First-principles data

C49 titanium disilicide in Cmcm, (001) slab, 8.9 Å film
functional: PBEsol
mean density of states in a window of roughly ±0.2 eV centred on E$_F$: 0.367 states/eV per atom

ilmenite cadmium titanate
functional: MACE-MPA-0+D3(BJ) (machine-learned potential)
average volume per atom: 12.0 Å3/atom
observed: volume = 11.85 Å³/atom (diffraction)